Calculated properties

Formula  Space group  Case  Theory  Remark  Result  measured
ordered In0.75Al0.25N  P3m1  -  DFT-LDA  doubtful: it includes the strain energy of another functional's geometry  formation energy from the elements -0.51 eV per atom  -
Janus SnSSe  P3m1  -  HSE06 hybrid DFT  -  calculated bandgap 1.47 eV  SnSSe (alloy, P-3m1): band gap = 1.59 eV (nanostructure, diffuse reflectance)
LaBiAl2O6  I-42m  -  r2SCAN meta-GGA  doubtful  directional harmonic mean hole mass ⟨1/mh*⟩⁻¹ 1.254 m_0  -
Hf4SSe6Te  P3m1  -3% uniaxial strain along [1-100]  PBE+D3(BJ)  -  DOS near EF (about ±0.4 eV) 0.161 states/eV per atom; energy difference ΔE with respect to the unstrained lattice 7.593 meV atom⁻¹; uniaxial stress σ (positive in tension) -3.343 GPa  -
trigonal Te  P3_121  -4.5% uniaxial strain along [1-100]  PET-OMat-S+D3(BJ) (machine-learned potential)  without LO-TO splitting  highest-frequency Γ mode without LO–TO splitting 136 cm⁻¹  unstrained Te (crystalline tellurium (helical chains), P3121): highest zone-centre phonon = 144 cm⁻¹ (Raman spectroscopy)
HfCoSi  F-43m  -  SevenNet-l3i5 (machine-learned potential)  -  cell volume per atom 16.2 A^3/atom  -
Hf5Pt3Si8  Pm  on the lattice of Ti5Pt3Si8  LAK  -  DOS near EF (about ±0.4 eV) 0.331 states/eV per atom  -
rock-salt SiC  Fm-3m  -  DFT (PBE)  -  formation energy from the elements 0.47 eV per atom  SiC (phase not stated): formation enthalpy = -65.3 kJ/mol (298 K, marked uncertain)
AgAl3  P4/mmm  -3% biaxial strain in the (001) plane, other dimensions held  DFT (PBEsol)  doubtful  DOS near EF (about ±0.2 eV) 0.335 states/eV per atom; average electron speed at the Fermi level 9.946 10⁵ m/s  -
Bi2O2Se  I4/mmm  +1.6% biaxial strain in the (110) plane, other dimensions held  RPBE  -  energy difference ΔE with respect to the unstrained lattice 4.807 meV atom⁻¹; average of the two in-plane principal stresses (tension taken as positive) 2.252 GPa  -
ordered Cd0.5Zn0.5Te  P3m1  -  r2SCAN meta-GGA  -  cell volume per atom 31.6 A^3/atom  -
tetrataenite (NiFe)  -  -  DFT (PBE)  -  DOS near EF (about ±0.2 eV) 0.630 states/eV per atom; average electron speed at the Fermi level 4.604 10⁵ m/s; spin polarisation near the Fermi level -48.40 %; largest local magnetic moment (spin contribution) 2.693 μ_B  NiFe (alloy, Fm-3m): ordered moment = 2.6 μB (for Fe, neutron diffuse scattering)
NaScO2  I4_1/amd  at 4.5 GPa  SevenNet-l3i5 (machine-learned potential)  -  cell volume per atom 11.3 A^3/atom  NaScO2 (R-3m) at ambient pressure: volume = 11.77 Å³/atom (diffraction)
TiNb2N3  C2/m  +1.5% biaxial strain in the (001) plane  DFT (PBEsol)  -  first-shell Ti bond distance (max.) 2.142 Å; (001) out-of-plane strain -1.139 %  -
Ga2NP  Pm  +1% biaxial strain in the (100) plane  DFT (PBEsol)  -  energy difference ΔE with respect to the unstrained lattice 2.264 meV atom⁻¹; average of the two in-plane principal stresses (tension taken as positive) 2.376 GPa  -
Ag6AsPS6  R3  +1.2% uniaxial strain along [0001]  DFT (PBEsol)  -  electron band mass 0.45 m_0  -
Nb2CN  Imm2  -  DFT (PBE)  -  formation energy from the elements -0.82 eV per atom  -
ordered Hf0.5Ti0.5Si  P2_1/m  -1.2% biaxial strain in the (001) plane  DFT (PBEsol)  -  calculated bandgap 0.00 eV  -
ScBi2SbTe6  R3m  -  r²SCAN+rVV10  -  calculated bandgap 0.62 eV  -
LaNaOS  P4/nmm  on the lattice of LaAgOS  LDA+U  -  calculated bandgap 3.10 eV  -
Sn3GeO4  Cm  -  GLLB-SC  doubtful: the cell's symmetry or starting geometry may have kept it from a lower structure  directional harmonic mean hole mass ⟨1/mh*⟩⁻¹ 1.086 m_0  -
simple cubic Bi  -  -  DFT (PBE)  -  cell length a 3.275 Å; ρ_calc 9.875 g cm⁻³; mean distance to the closest neighbouring atom 3.275 Å  Bi (A7, R-3m): density = 9.8 g/cm³ (293 K)
LaScSb  I4/mmm  -  DFT (PBE)  -  DOS near EF (about ±0.2 eV) 1.475 states/eV per atom  -
scheelite-type YVO4  I4_1/a  -  MS2  -  calculated min. direct gap 3.064 eV  YVO4 (I41/amd): band gap = 3.78 eV (optical absorption)